Computed values

Within HSE06@PBE, Al5BN6 (space group R3) (-1.2% uniaxial strain along [0001]) is found to have a computed electronic band gap of 5.8 eV. Within DFT-LDA, Bi₂Cd (space group I4/mmm) is found to have a computed electronic band gap of 0.0 eV. Within HSE, CuPt-type In₀.₅Ga₀.₅As is found to have a computed electronic band gap of 0.2 eV. Experimentally, In0.5Ga0.5As (alloy, F-43m) has a band gap of 0.81 eV. InB₄Sb₅ (space group Cm) was studied in MS2, where its computed electronic band gap equals 0.0 eV. Within GGA-PBEsol, Ba₂SnTiO₆ (space group P4mm) (+3% shear, axes [001] and [100]) is found to have a computed electronic band gap of 2.5 eV. Within GLLB-SC, Cd3ZnTe2Se2 (space group Amm2) (-1.2% uniaxial strain along [001]) is found to have a computed electronic band gap of 1.1 eV. Within GGA-PBE, Sr₃ZrTi₂O₉ (space group P4/mmm) ((001) plane strained biaxially by +1.6%) is found to have a computed electronic band gap of 1.7 eV. Within HSE, ordered In₀.₅Al₀.₅Bi (space group P4̄m2) ((001) plane strained biaxially by +1.6%) is found to have a computed electronic band gap of 0.0 eV. ordered InTe₀.₁₂₅S₀.₁₂₅Se₀.₇₅ (space group R3m) was studied in r²SCAN+D3(BJ), where its computed electronic band gap equals 0.7 eV. ordered Ba₀.₅Ca₀.₅NbO₃ (space group P4/mmm) (fixed SrCaNb₂O₆ cell) was studied in WC, where its computed electronic band gap equals 0.0 eV. Within HSE06@PBE, Bi2STe2 (space group R3m) (at 4.5 GPa) is found to have a computed electronic band gap of 0.8 eV. In the lab, Bi2STe2 (R-3m) at ambient pressure shows a band gap of 0.22 eV (polycrystal, from the Seebeck coefficient against temperature). CdHfSi₂O₇ (space group C2) ((100) plane strained biaxially by -2.4%) was studied in DFT-LDA, where its computed electronic band gap equals 3.6 eV. Within GGA-PBEsol, HfSeO₄ (space group P2/m) (under 7.5 GPa) is found to have a computed electronic band gap of 0.9 eV. A sheet of CuGaBr₄ was studied in GGA-PBEsol, where its computed electronic band gap equals 0.4 eV. Within DFT-LDA, SrLiSn (space group P6₃/mmc) ((0001) plane strained biaxially by +1%) is found to have a computed electronic band gap of 0.0 eV. Within HSE06@PBE, CdZnSSe (space group P3m1) is found to have a computed electronic band gap of 1.5 eV. When Cd0.5Zn0.5S0.5Se0.5 (wurtzite, P63mc) is measured, the band gap is 2.45 eV (film, 300 K, optical transmission). Within GGA-PBE, AgCoO2 (space group P63mc) is found to have a computed electronic band gap of 0.0 eV. Within GGA-PBEsol, Ni₃Cu₃Sn₂ (space group Amm2) ((001) plane strained biaxially by +2.4%) is found to have a computed electronic band gap of 0.0 eV. Within GGA-PBEsol, hexagonal Mg2Ni (space group P6222) (+1% biaxial strain in the (11-20) plane, other dimensions held) is found to have a computed electronic band gap of 0.0 eV. Within GGA-PBEsol, La₅YO₉ (space group Cm) is found to have a computed electronic band gap of 3.8 eV. ScBa2NbO6 (space group Amm2) was studied in r²SCAN, where its computed electronic band gap equals 2.0 eV. fluorite CdF2 (space group Fm-3m) (on the lattice of CaF2) was studied in revPBE, where its computed electronic band gap equals 2.8 eV. When unstrained CdF2 (Fm-3m) is measured, the band gap is 8.0 eV (approximate value). orthorhombic perovskite potassium metaniobate ((100) biaxial strain, ε_∥ = +2%, ε_⊥ = 0) was studied in GGA-PBEsol, where its computed electronic band gap equals 2.2 eV. Within r²SCAN, ordered In₀.₅Al₀.₅N (space group P3m1) is found to have a computed electronic band gap of 0.9 eV. Measurements on In0.5Al0.5N (alloy, wurtzite, P63mc) find an optical gap of 2.56 eV (film, sputtered on sapphire, degenerate n-type 10^20-10^21 cm-3, Burstein-Moss shifted). Within DFT-LDA, zinc-blende SiGe (space group F-43m) (+0.8% biaxial strain in the (110) plane) is found to have a computed electronic band gap of 0.4 eV. Experimentally, Si0.5Ge0.5 (alloy, amorphous) has an optical gap of 1.43 eV (film, hydrogenated a-Si,Ge:H, about 50 at.% Ge, magnetron sputtered, Tauc plot). Within r²SCAN, MgBe₂P₂ (space group P3̄m1) (under uniaxial strain of -1.6% in the [112̄0] direction) is found to have a computed electronic band gap of 0.9 eV. Within HSE, 2H β-gallium monoselenide is found to have a computed electronic band gap of 1.7 eV. When GaSe (P63/mmc) is measured, the band gap is 2.0 eV. Zr₆CO (space group P312) was studied in GGA-PBEsol, where its computed electronic band gap equals 0.0 eV. InAl₄GaN₆ (space group P3m1) ((101̄0) plane strained biaxially by +3%) was studied in HSE06@PBE, where its computed electronic band gap equals 2.3 eV. ordered LiScSi₀.₅Ge₁.₅O₆ (space group P1) was studied in GGA-PBE, where its computed electronic band gap equals 3.9 eV. Within HSE06@PBE, ferroelectric lithium metaniobate is found to have a computed electronic band gap of 5.5 eV. In the lab, it shows a band gap of 4.0 eV (approximate). ordered GaP₀.₅As₀.₅ (space group Cm) was studied in GGA-PBE, where its computed electronic band gap equals 0.8 eV. When GaP0.5As0.5 (alloy, F-43m) is measured, the band gap is 2.0 eV (300 K).